[r²SCAN] AlSiSb [P3m1], +3% biaxial strain in the (11-20) plane: cell parameter a = 4.266 Å, c-axis lattice parameter = 10.71 Å, ρ = 3.558 g cm⁻³, mean nearest-neighbour (NN) spacing = 2.580 Å, shortest Si nearest-neighbour distance = 2.518 Å, maximum first-shell Si–neighbour separation r_max = 2.661 Å
[r²SCAN] intermetallic CaPt2GaPb [P4/nmm], (001) biaxial strain, ε = -2.4%: cell parameter a = 4.117 Å, c-axis lattice parameter = 12.25 Å, ρ = 11.31 g cm⁻³, mean nearest-neighbour (NN) spacing = 2.744 Å, shortest Ga nearest-neighbour distance = 2.546 Å, maximum first-shell Ga–neighbour separation r_max = 2.546 Å
[r²SCAN] RuCo2IrRh2Al6 [Pmm2], Pmm2 order with 33% unlike pairs: cell parameter a = 2.943 Å, length of lattice vector b = 5.849 Å, c-axis lattice parameter = 8.808 Å, ρ = 8.529 g cm⁻³, mean nearest-neighbour (NN) spacing = 2.515 Å
[HSE06] magnesium lead chloride (Mg2PbCl6) [P-31m], (0001) biaxial strain, ε = +3%: cell parameter a = 6.691 Å, c-axis lattice parameter = 6.038 Å, ρ = 3.323 g cm⁻³, mean nearest-neighbour (NN) spacing = 2.580 Å, shortest Mg nearest-neighbour distance = 2.534 Å, maximum first-shell Mg–neighbour separation r_max = 2.534 Å
[r²SCAN] In2PSb [P-4m2], at 3 GPa: cell parameter a = 5.422 Å, c-axis lattice parameter = 3.162 Å, ρ = 6.831 g cm⁻³, mean nearest-neighbour (NN) spacing = 2.794 Å, shortest In nearest-neighbour distance = 2.738 Å, maximum first-shell In–neighbour separation r_max = 3.349 Å
[r²SCAN] zirconium aluminum gallium phosphide (Zr6AlGaP) [P-6]: cell parameter a = 7.515 Å, c-axis lattice parameter = 3.724 Å, ρ = 6.154 g cm⁻³, mean nearest-neighbour (NN) spacing = 2.801 Å
[r²SCAN+D3(BJ)] C10H4Br2N4S4 [P21/c], pressure: 1 GPa: cell parameter a = 11.03 Å, length of lattice vector b = 6.117 Å, c-axis lattice parameter = 10.56 Å, ρ = 2.314 g cm⁻³, mean nearest-neighbour (NN) spacing = 1.347 Å, shortest H nearest-neighbour distance = 1.078 Å [observed: C10H4Br2N4S4 (P21/c): a = 11.234, b = 6.05, c = 11.38 Å (single crystal, 296 K, single-crystal X-ray diffraction, on the paper's own axes)]
[HSE06] scandium(III) sulfide [Fddd], +1.6% strain applied along the [001] axis: cell parameter a = 7.376 Å, length of lattice vector b = 10.40 Å, c-axis lattice parameter = 22.44 Å, ρ = 2.873 g cm⁻³, mean nearest-neighbour (NN) spacing = 2.554 Å, shortest Sc nearest-neighbour distance = 2.546 Å [observed: unstrained Sc2S3 (Fddd): density 2.89 g/cm³ (pycnometer)]
[r²SCAN+D3(BJ)] InSbSe3 [P3m1]: cell parameter a = 3.997 Å, c-axis lattice parameter = 9.560 Å, ρ = 5.946 g cm⁻³, mean nearest-neighbour (NN) spacing = 2.755 Å [observed: InSbSe3 (α, orthorhombic): density 6.11 g/cm³ (calculated from lattice parameters)]
[r²SCAN] intermetallic NiIn4Ag [P4/mmm], (001) biaxial strain, ε = +0.5%: cell parameter a = 3.133 Å, c-axis lattice parameter = 12.67 Å, ρ = 8.359 g cm⁻³, mean nearest-neighbour (NN) spacing = 2.894 Å, shortest Ag nearest-neighbour distance = 3.058 Å, maximum first-shell Ag–neighbour separation r_max = 3.133 Å
[r²SCAN] HfTiSiGe [P21/m], (001) biaxial strain, ε = +0.8%: cell parameter a = 5.221 Å, length of lattice vector b = 3.723 Å, c-axis lattice parameter = 7.302 Å, ρ = 8.184 g cm⁻³, mean nearest-neighbour (NN) spacing = 2.579 Å, shortest Si nearest-neighbour distance = 2.413 Å
[r²SCAN] PtAlIn [P4/nmm]: cell parameter a = 4.316 Å, c-axis lattice parameter = 6.261 Å, ρ = 9.594 g cm⁻³, mean nearest-neighbour (NN) spacing = 2.629 Å, shortest Al nearest-neighbour distance = 2.545 Å, maximum first-shell Al–neighbour separation r_max = 2.545 Å
[r²SCAN] intermetallic Ni2Pd4Cu3In3 [P3m1], pressure: 3 GPa: cell parameter a = 4.338 Å, c-axis lattice parameter = 10.62 Å, ρ = 10.34 g cm⁻³, mean nearest-neighbour (NN) spacing = 2.569 Å, shortest Pd nearest-neighbour distance = 2.564 Å, maximum first-shell Pd–neighbour separation r_max = 3.219 Å
[PBEsol] 4H-zinc sulfide [P63mc]: cell parameter a = 3.787 Å, c-axis lattice parameter = 12.40 Å, ρ = 4.204 g cm⁻³, mean nearest-neighbour (NN) spacing = 2.320 Å, shortest Zn nearest-neighbour distance = 2.319 Å, maximum first-shell Zn–neighbour separation r_max = 2.325 Å [observed: a = 3.82, c = 12.48 Å (4H); ZnS (wurtzite 2H, P63mc): density 4.084 g/cm³ (X-ray density)]
[r²SCAN] SnNi2SeS2 [C2/m]: cell parameter a = 12.31 Å, length of lattice vector b = 6.716 Å, c-axis lattice parameter = 5.190 Å, ρ = 5.873 g cm⁻³, mean nearest-neighbour (NN) spacing = 2.344 Å, angle between the a and c axes of the conventional cell = 91.78 °
[r²SCAN+rVV10] ZrTiSe2Te2 [P3m1], pressure: 1.5 GPa: cell parameter a = 3.749 Å, c-axis lattice parameter = 12.60 Å, ρ = 5.980 g cm⁻³, mean nearest-neighbour (NN) spacing = 2.683 Å
[r²SCAN] cobalt zinc silicide (Co4ZnSi3) [R3], (0001) biaxial strain, ε = -1.6%: cell parameter a = 6.130 Å, c-axis lattice parameter = 7.935 Å, ρ = 7.435 g cm⁻³, mean nearest-neighbour (NN) spacing = 2.263 Å, shortest Zn nearest-neighbour distance = 2.390 Å, maximum first-shell Zn–neighbour separation r_max = 2.712 Å
[PBEsol] intermetallic Pd6NiBi [P4/mmm]: cell parameter a = 3.973 Å, c-axis lattice parameter = 7.710 Å, ρ = 12.36 g cm⁻³, mean nearest-neighbour (NN) spacing = 2.708 Å
[r²SCAN] intermetallic Ta5Nb3Mn4In4 [I4mm], pressure: 5 GPa: cell parameter a = 5.855 Å, c-axis lattice parameter = 15.40 Å, ρ = 11.72 g cm⁻³, mean nearest-neighbour (NN) spacing = 2.672 Å, shortest Nb nearest-neighbour distance = 2.598 Å, maximum first-shell Nb–neighbour separation r_max = 3.125 Å
[r²SCAN] CrRu2Ir6 [C2/m], +1.6% biaxial strain in the (001) plane: cell parameter a = 14.28 Å, length of lattice vector b = 2.750 Å, c-axis lattice parameter = 6.663 Å, ρ = 18.42 g cm⁻³, mean nearest-neighbour (NN) spacing = 2.631 Å, shortest Ru nearest-neighbour distance = 2.601 Å
[r²SCAN] nickel germanide (NiGe4) [P3121], (0001) biaxial strain, ε = +2%: cell parameter a = 6.221 Å, c-axis lattice parameter = 7.651 Å, ρ = 6.783 g cm⁻³, mean nearest-neighbour (NN) spacing = 2.502 Å, shortest Ge nearest-neighbour distance = 2.480 Å, maximum first-shell Ge–neighbour separation r_max = 3.018 Å
[PBEsol] intermetallic NbAu6Zn [P4/mmm] (remark: doubtful): cell parameter a = 6.884 Å, c-axis lattice parameter = 2.845 Å
[r²SCAN+rVV10] Si2H7NS [Cc], (001) biaxial strain, ε = +1.5%: cell parameter a = 6.262 Å, length of lattice vector b = 10.67 Å, c-axis lattice parameter = 8.342 Å, ρ = 1.352 g cm⁻³, mean nearest-neighbour (NN) spacing = 1.376 Å, shortest N nearest-neighbour distance = 1.028 Å
[HSE06] Ti2P2O9 [P21/c], +0.8% uniaxial strain along [010]: cell parameter a = 5.167 Å, length of lattice vector b = 11.23 Å, c-axis lattice parameter = 14.47 Å, ρ = 2.471 g cm⁻³, mean nearest-neighbour (NN) spacing = 1.583 Å, shortest Ti nearest-neighbour distance = 1.703 Å
[r²SCAN] Al4N2AsSb [Pmm2] (remark: doubtful: the k-mesh, or the interpolation on it, may be too coarse): cell parameter a = 3.337 Å, ρ = 4.196 g cm⁻³, mean nearest-neighbour (NN) spacing = 2.088 Å, shortest Sb nearest-neighbour distance = 2.601 Å, maximum first-shell Sb–neighbour separation r_max = 2.734 Å
[r²SCAN] intermetallic SrIrNi [Imma], +0.8% strain applied along the [100] axis: cell parameter a = 5.289 Å, length of lattice vector b = 5.358 Å, c-axis lattice parameter = 7.552 Å, ρ = 10.51 g cm⁻³, mean nearest-neighbour (NN) spacing = 2.806 Å, shortest Ni nearest-neighbour distance = 2.666 Å
[HSE06] ScInAl2N4 [Cmmm], at 6 GPa: cell parameter a = 6.088 Å, length of lattice vector b = 8.620 Å, c-axis lattice parameter = 3.067 Å, ρ = 5.566 g cm⁻³, mean nearest-neighbour (NN) spacing = 2.144 Å, shortest Al nearest-neighbour distance = 2.155 Å
[r²SCAN] Sn2MgO3 [Pmn21], -1% biaxial strain in the (001) plane: cell parameter a = 3.297 Å, length of lattice vector b = 4.788 Å, c-axis lattice parameter = 14.37 Å, ρ = 4.535 g cm⁻³, mean nearest-neighbour (NN) spacing = 1.990 Å, shortest Mg nearest-neighbour distance = 1.905 Å
[r²SCAN] silver palladium oxide (Ag2PdO2) [Immm], (010) biaxial strain, ε = -1%: cell parameter a = 2.984 Å, length of lattice vector b = 4.593 Å, c-axis lattice parameter = 9.837 Å, ρ = 8.725 g cm⁻³, mean nearest-neighbour (NN) spacing = 2.144 Å, shortest Ag nearest-neighbour distance = 2.296 Å [observed: Ag2PdO2 (Immm): a = 3.008 Å (X-ray powder diffraction, on the paper's own axes)]
[r²SCAN] Co2Ni2AgAl5 [P2/m]: cell parameter a = 6.528 Å, length of lattice vector b = 2.810 Å, c-axis lattice parameter = 6.750 Å, ρ = 6.415 g cm⁻³, mean nearest-neighbour (NN) spacing = 2.476 Å, angle between the a and c axes of the conventional cell = 92.20 °
[r²SCAN] CdHgO2 [I-42d]: cell parameter a = 5.160 Å, c-axis lattice parameter = 10.36 Å, ρ = 8.312 g cm⁻³, mean nearest-neighbour (NN) spacing = 2.219 Å
[PBEsol] palladium platinum germanide (PdPt5Ge3) [Amm2]: cell parameter a = 3.535 Å, length of lattice vector b = 11.56 Å, c-axis lattice parameter = 6.675 Å, ρ = 15.83 g cm⁻³, mean nearest-neighbour (NN) spacing = 2.496 Å